First-principles data

| Crystal | Symmetry | Case | Method | V/N [Å3/atom] | expt. |
|---|---|---|---|---|---|
| HfSiO4 | I41/amd | -1% biaxial strain in the (001) plane | HSE | 10.5 | unstrained HfSiO4 (I41/amd): volume 10.73 Å³/atom (diffraction) |